With revPBE, we obtain for cubic barium zirconate (Pm3̄m) (+2.4% uniaxial strain along [111], other dimensions held) (remark: doubtful) a hole mass (harmonic mean over directions) of 1.317 m_e.
Calculations on B2 NiZn with PBE yield a density of states within about 0.2 eV of the Fermi level of 0.598 states/eV per atom and a mean Fermi velocity of 4.416 10⁵ m/s.
With HSE06@PBE, we obtain for rutile-type silica a computed band gap of 7.16 eV. Measurements on it find an optical gap of 8.75 eV (single crystal, 290 K, optical absorption threshold).
Calculations on WGe (Pmma) with PBE (remark: doubtful) yield a mean Fermi velocity of 4.034 10⁵ m/s.